Ru3Ta in Pm-3m by PBEsol → mass per unit volume 14.04 g/cc, average nearest-neighbour interatomic distance 2.726 Å, a 3.855 Å, mean bond length between the Ru site and its 12 nearest neighbours 2.726 Å
ZnNaAs in P4/nmm by PBEsol → mass per unit volume 4.529 g/cc, average nearest-neighbour interatomic distance 2.727 Å, a 4.120 Å, lattice constant c 7.054 Å, mean bond length between the Zn site and its 4 nearest neighbours 2.569 Å [measured: a = 4.176 Å]
Rh3Ge2Se2 in R-3m by r²SCAN → mass per unit volume 8.513 g/cc, average nearest-neighbour interatomic distance 2.482 Å, a 5.572 Å, lattice constant c 13.32 Å, Ge-site bond distance averaged over the first neighbor shell 2.750 Å
rock-salt silicon carbide by PBEsol → mass per unit volume 4.050 g/cc, average nearest-neighbour interatomic distance 2.018 Å, a 4.036 Å, shortest Si–X distance (X any atom) 2.018 Å [measured: SiC (6H, P63mc): density = 3210 kg/m³ (300 K)]
Pb2Si3C3Sn2 in P3m1 by rev-vdW-DF2 → mass per unit volume 6.831 g/cc, average nearest-neighbour interatomic distance 2.187 Å, a 3.242 Å, lattice constant c 20.62 Å, Pb-site bond distance averaged over the first neighbor shell 3.094 Å
NiRuGe4 in R-3m by PBEsol → mass per unit volume 7.827 g/cc, average nearest-neighbour interatomic distance 2.468 Å, a 4.054 Å, lattice constant c 20.14 Å, mean bond length between the Ge site and its 10 nearest neighbours 2.726 Å
Al5ScN6 in R3 by PBE → mass per unit volume 3.260 g/cc, average nearest-neighbour interatomic distance 1.917 Å, a 5.563 Å, lattice constant c 15.05 Å, mean bond length between the Sc site and its 4 nearest neighbours 2.083 Å
delta-AuSn in P63/mmc by PBEsol → mass per unit volume 11.63 g/cc, average nearest-neighbour interatomic distance 2.815 Å, a 4.336 Å, mean bond length between the Au site and its 8 nearest neighbours 2.838 Å [measured: density = 11.833 g/cm³ (287.8 K, specific gravity of alloy at this composition), a = 4.32, c = 5.53 Å (NiAs type)]
rock-salt NaCl by PBE → mass per unit volume 2.105 g/cc, average nearest-neighbour interatomic distance 2.846 Å, a 5.692 Å, mean bond length between the Cl site and its 6 nearest neighbours 2.846 Å [measured: density = 2.164 g/cm³ (rocksalt, single crystal), a = 5.64 Å (cubic)]
TlInCs2H6 in Fm-3m by PBEsol → mass per unit volume 5.545 g/cc, average nearest-neighbour interatomic distance 2.256 Å, a 8.913 Å, mean bond length between the Tl site and its 6 nearest neighbours 2.494 Å
ZrHfSrBaO6 in F-43m by r²SCAN → mass per unit volume 6.825 g/cc, average nearest-neighbour interatomic distance 2.244 Å, a 8.315 Å, mean bond length between the Zr site and its 6 nearest neighbours 2.090 Å
Ta2CaSrO6 in P4/mmm by PBE → mass per unit volume 7.364 g/cc, average nearest-neighbour interatomic distance 2.182 Å, a 4.042 Å, lattice constant c 8.083 Å, mean bond length between the Ta site and its 6 nearest neighbours 2.021 Å
HGaO2 in P213 by PBE → mass per unit volume 5.450 g/cc, average nearest-neighbour interatomic distance 1.383 Å, a 5.003 Å, shortest Ga–X distance (X any atom) 2.013 Å [measured: HGaO2 (orthorhombic, Pnma): density = 5.23 g/cm³ (298 K)]
VFeSi2 in P21 by PBEsol → mass per unit volume 5.724 g/cc, average nearest-neighbour interatomic distance 2.303 Å, a 4.554 Å, length of lattice vector b 4.545 Å, lattice constant c 4.569 Å, conventional-cell β 91.61 deg
LuTaO4 in Pc by r²SCAN → mass per unit volume 9.527 g/cc, average nearest-neighbour interatomic distance 1.958 Å, a 5.178 Å, length of lattice vector b 5.109 Å, lattice constant c 5.556 Å, conventional-cell β 95.17 deg [measured: LuTaO4 (phase not stated): density = 9.75 g/cm³]
vanadium mononitride in P63/mmc, at 9 GPa by PBEsol → mass per unit volume 6.557 g/cc, average nearest-neighbour interatomic distance 2.033 Å, shortest V–X distance (X any atom) 2.033 Å [measured: VN (cubic, Fm-3m) at ambient pressure: density = 6.08 g/cm³ (theoretical (X-ray) density)]
CoTi in Pm-3m, -4.5% biaxial strain in the (001) plane by PBEsol (remark: doubtful) → mass per unit volume 7.182 g/cc, average nearest-neighbour interatomic distance 2.529 Å, shortest center-to-vertex distance in the Ti coordination polyhedron 2.529 Å, longest Ti bond length in the first coordination shell 2.529 Å, strain perpendicular to the (001) plane 6.892 %
MoCrO6 in P21/m by rVV10 → mass per unit volume 4.054 g/cc, average nearest-neighbour interatomic distance 1.716 Å, a 4.109 Å, length of lattice vector b 3.587 Å, lattice constant c 13.56 Å, conventional-cell β 90.31 deg
MoVS4 in C2/m by rVV10 → mass per unit volume 4.235 g/cc, average nearest-neighbour interatomic distance 2.394 Å, a 13.10 Å, length of lattice vector b 3.243 Å, lattice constant c 5.622 Å, conventional-cell β 115.4 deg
MoWTiSi6 in Fmm2 by PBEsol → mass per unit volume 6.784 g/cc, average nearest-neighbour interatomic distance 2.610 Å, a 4.539 Å, length of lattice vector b 7.895 Å, lattice constant c 13.56 Å, mean bond length between the Ti site and its 10 nearest neighbours 2.620 Å
ReMoSe4 in Cm by rev-vdW-DF2 → mass per unit volume 8.138 g/cc, average nearest-neighbour interatomic distance 2.523 Å, a 13.24 Å, length of lattice vector b 3.254 Å, lattice constant c 5.730 Å, conventional-cell β 98.59 deg
Cu3ZnO4 in P4mm by PBE+D3(BJ) → mass per unit volume 5.653 g/cc, average nearest-neighbour interatomic distance 1.957 Å, a 3.857 Å, lattice constant c 6.319 Å, mean bond length between the Cu site and its 4 nearest neighbours 1.950 Å
zinc-blende boron phosphide by r²SCAN → mass per unit volume 2.982 g/cc, average nearest-neighbour interatomic distance 1.962 Å, a 4.532 Å, mean bond length between the B site and its 4 nearest neighbours 1.962 Å [measured: density = 2.97 g/cm³ (cubic), a = 4.538 Å]
ZnSnS2 in R-3m by rev-vdW-DF2 → mass per unit volume 4.130 g/cc, average nearest-neighbour interatomic distance 2.467 Å, a 3.848 Å, lattice constant c 46.70 Å, S-site bond distance averaged over the first neighbor shell 2.945 Å
NaAs2 in Fd-3m by r²SCAN → mass per unit volume 4.449 g/cc, average nearest-neighbour interatomic distance 2.999 Å, a 8.021 Å, mean bond length between the As site and its 6 nearest neighbours 2.836 Å
In2GaP3 in I-4m2 by PBEsol → mass per unit volume 4.612 g/cc, average nearest-neighbour interatomic distance 2.460 Å, a 4.046 Å, lattice constant c 17.26 Å, mean bond length between the P site and its 4 nearest neighbours 2.484 Å
Sb2ClBr5 in Amm2 by PBE+D3(BJ) → mass per unit volume 4.118 g/cc, average nearest-neighbour interatomic distance 2.783 Å, a 7.109 Å, length of lattice vector b 11.60 Å, lattice constant c 6.636 Å, mean bond length between the Sb site and its 6 nearest neighbours 2.811 Å
BaIn2P2 in P63/mmc by PBEsol → mass per unit volume 5.231 g/cc, average nearest-neighbour interatomic distance 2.744 Å, a 4.162 Å, lattice constant c 18.16 Å, mean bond length between the Ba site and its 6 nearest neighbours 3.168 Å
NbSn2S6 in P-3m1 by rVV10 → mass per unit volume 4.315 g/cc, average nearest-neighbour interatomic distance 2.580 Å, a 3.636 Å, lattice constant c 17.57 Å, mean bond length between the Nb site and its 6 nearest neighbours 2.551 Å
Cs2Rb2PBr in R-3m by PBE → mass per unit volume 2.950 g/cc, average nearest-neighbour interatomic distance 3.506 Å, a 6.023 Å, lattice constant c 29.43 Å, mean bond length between the Br site and its 8 nearest neighbours 3.889 Å
CsCl-type MgPd in Pm-3m by PBEsol → mass per unit volume 6.994 g/cc, average nearest-neighbour interatomic distance 2.722 Å, a 3.143 Å, mean bond length between the Pd site and its 8 nearest neighbours 2.722 Å [measured: a = 3.16 Å (diffraction)]
FeAs in P63/mmc by PBE (remark: not the ground state) → mass per unit volume 7.681 g/cc, average nearest-neighbour interatomic distance 2.438 Å, a 3.653 Å, lattice constant c 4.893 Å, mean bond length between the Fe site and its 8 nearest neighbours 2.440 Å [measured: FeAs (Pnma): density = 7.83 g/cm³]